Calculated properties

Compound & Space group & System & Method & Remark & Result & expt. \\
\hline
ordered In$_{0.75}$Ga$_{0.25}$As & I4/mmm, No. 139 & +1.6% biaxial strain in the (001) plane & DFT-r2SCAN & - & density of states within about 0.2 eV of the Fermi energy 0.555 states/eV per atom; strain energy per atom 5.703 meV/atom; mean biaxial stress (tension positive) 2.472 GPa & - \\
TiNbPt14 & P-1 & - & DFT-r2SCAN & - & calculated band gap 0.0 eV & - \\
WNbS$_{4}$ & R3m, No. 160 & - & GFN1-xTB (tight binding) & doubtful: it relaxed to a cell whose proportions differ from the given one's by over 8% & density of states within about 0.2 eV of the Fermi energy 0.736 states/eV per atom & - \\
AgSeO2F & P21/m & - & DFT-r2SCAN & - & enthalpy of formation -0.9 eV/atom & - \\
HgTa2O6 & P42/mnm & - & MACE-MPA-0 (machine-learned potential) & - & V/N 13 Å3/atom & - \\
NbMoC2 & P-62m & - & DFT-PBEsol & - & V/N 11 Å3/atom & - \\
Co$_{5}$Ti & Cm, No. 8 & -0.75% biaxial strain in the (010) plane & DFT-PBEsol & - & unit-cell edge length a 9.047 Å; b-axis lattice constant 2.564 Å; c-axis lattice parameter 5.827 Å; crystallographic density D$_{x}$ 8.723 g/cc; mean nearest-neighbour distance 2.407 Å; distance from titanium to the closest atom in its first coordination shell 2.437 Å & - \\
moganite (SiO2) & C2/c & +3% uniaxial strain along [100] & DFT-PBEsol & doubtful & harmonic average of the effective mass of holes over crystal directions 4.834 mₑ & - \\
Pd6PTe2 & I4mm & - & r2SCAN+rVV10+SOC & - & density of states within about 0.2 eV of the Fermi energy 0.568 states/eV per atom & - \\
ReTa$_{2}$S$_{2}$Se$_{4}$ & P3m1, No. 156 & - & r2SCAN+D3(BJ) & - & crystallographic density D$_{x}$ 8.012 g/cc; mean nearest-neighbour distance 2.522 Å; unit-cell edge length a 3.387 Å; c-axis lattice parameter 19.37 Å; mean bond length between the Re site and its 6 nearest neighbours 2.413 Å & - \\
ordered Zr$_{0.5}$Ti$_{0.5}$Ir$_{2}$Cu & P4/mmm, No. 123 & at 2 GPa & DFT-r2SCAN & - & density of states within about 0.4 eV of the Fermi energy 0.708 states/eV per atom & - \\
chalcopyrite SnCdP$_{2}$ & - & +3% biaxial strain in the (001) plane, other dimensions held & MS-B86bl & - & calculated minimum direct energy gap 0.390 eV & unstrained SnCdP2 (I-42d): band gap 1.17 eV \\
K2NiF4-type SnBa$_{2}$O$_{4}$ & - & - & r2SCAN+SOC & - & calculated minimum direct energy gap 3.767 eV & - \\
MgAg$_{2}$SiSeTe$_{3}$ & Cm, No. 8 & - & DFT-PBEsol & - & conduction-band effective mass 0.10 mₑ & - \\
V$_{3}$Sb & Pm-3n, No. 223 & on the lattice of Nb3Sb & LAK & - & density of states within about 0.2 eV of the Fermi energy 0.621 states/eV per atom & - \\
VTiHfTe$_{6}$ & P3m1, No. 156 & +1.6% biaxial strain in the (0001) plane & r2SCAN+D3(BJ) & - & V/N 28 Å3/atom & - \\